DFT results

crystal & symmetry & theory & remark & result & observed \\
\hline
Ca3Fe2O5Cl2 & I4/mmm & GW (G0W0 from r2SCAN) & - & calculated least direct gap 2.65 eV; calculated band gap with spin-orbit coupling 2.61 eV; quasiparticle weight at valence top 0.71; quasiparticle weight at conduction bottom 0.64 & optical gap 2.08 eV (from a direct-gap Tauc fit, at an unstated temperature, by optical absorption) \\
RbTl(SO$_{4}$)$_{2}$ & No. 155 & GW (G0W0 from r2SCAN) & - & calculated least direct gap 5.04 eV; quasiparticle weight at valence top 0.76; quasiparticle weight at conduction bottom 0.82; calculated band gap with spin-orbit coupling 5.01 eV; calculated least direct gap with spin-orbit coupling 5.04 eV & - \\
C$_{13}$H$_{14}$O$_{3}$ & No. 2 & HSE06 & - & calculated least direct gap 4.15 eV; calculated band gap with spin-orbit coupling 4.13 eV & - \\
KHfCl$_{14}$ & No. 1 & HSE06 & - & calculated least direct gap 1.20 eV; calculated band gap with spin-orbit coupling 1.19 eV & - \\
C$_{12}$H$_{10}$Cu$_{3}$N$_{36}$O$_{2}$ & No. 2 & HSE06 & - & calculated least direct gap 3.25 eV & - \\
kremersite ((NH$_{4}$)$_{2}$FeCl$_{5}$·H$_{2}$O) & - & HSE06 & - & calculated least direct gap 3.06 eV & - \\
Na$_{2}$BaWF$_{8}$ & No. 2 & HSE06 & - & calculated least direct gap 2.33 eV & - \\
ordered Rb$_{0.5}$K$_{0.5}$Te & No. 189 & HSE06 & - & calculated least direct gap 1.71 eV; calculated band gap with spin-orbit coupling 0.92 eV; calculated least direct gap with spin-orbit coupling 1.53 eV & - \\
RbCoSbCl6 & P312 & r2SCAN+U+rVV10 & - & calculated least direct gap 2.55 eV; calculated band gap with spin-orbit coupling 2.53 eV & - \\
Ag$_{3}$HfF$_{9}$ & No. 9 & HSE06 & - & calculated least direct gap 1.24 eV; calculated band gap with spin-orbit coupling 1.18 eV & - \\
brannerite-type CuV2O6 & C2/m & HSE06 & - & calculated least direct gap 3.33 eV & - \\
Eu$_{5}$(BO$_{3}$)$_{3}$F & No. 62 & HSE06 & - & calculated least direct gap 2.25 eV & - \\
Cs$_{4}$PdP$_{2}$Se$_{8}$ & No. 14 & HSE06 & - & calculated least direct gap 2.38 eV; calculated band gap with spin-orbit coupling 2.32 eV & - \\
GdErO2Se & P3m1 & r²SCAN & 4f levels left out & calculated least direct gap 2.60 eV & - \\
C$_{16}$H$_{10}$Se$_{4}$ & No. 14 & HSE06 & - & calculated least direct gap 1.85 eV; calculated band gap with spin-orbit coupling 1.75 eV & - \\
SrCuPuS3 & Cmcm & HSE06 & - & calculated least direct gap 1.42 eV & - \\
Ba$_{3}$WO$_{6}$ (tribarium tungstate) & No. 12 & GW (G0W0 from r2SCAN) & - & calculated least direct gap 4.78 eV; quasiparticle weight at valence top 0.75; quasiparticle weight at conduction bottom 0.81; calculated band gap with spin-orbit coupling 4.37 eV; calculated least direct gap with spin-orbit coupling 4.76 eV & - \\
Ba2(CN2)Cl2 & C2/m & HSE06 & - & calculated least direct gap 5.38 eV; calculated band gap with spin-orbit coupling 5.19 eV & - \\
C$_{20}$H$_{24}$N$_{2}$O$_{6}$ & No. 2 & HSE06 & - & calculated least direct gap 3.65 eV; calculated band gap with spin-orbit coupling 3.59 eV & - \\
KNaCoBr$_{4}$ & No. 11 & HSE06 & - & calculated least direct gap 4.26 eV & - \\
SrGeS3 & C2/m & HSE06 & - & calculated least direct gap 3.30 eV; calculated band gap with spin-orbit coupling 2.98 eV & - \\
C8H2Ag5N5O9 & P-1 & r2SCAN+rVV10 & - & calculated least direct gap 1.92 eV & - \\
NH4CdPO4·H2O & Pnma & HSE06 & - & calculated least direct gap 5.30 eV; calculated band gap with spin-orbit coupling 5.27 eV & - \\
CsDySnI6 & P312 & HSE06 & 4f levels left out & calculated least direct gap 3.45 eV; calculated band gap with spin-orbit coupling 3.19 eV; calculated least direct gap with spin-orbit coupling 3.19 eV & - \\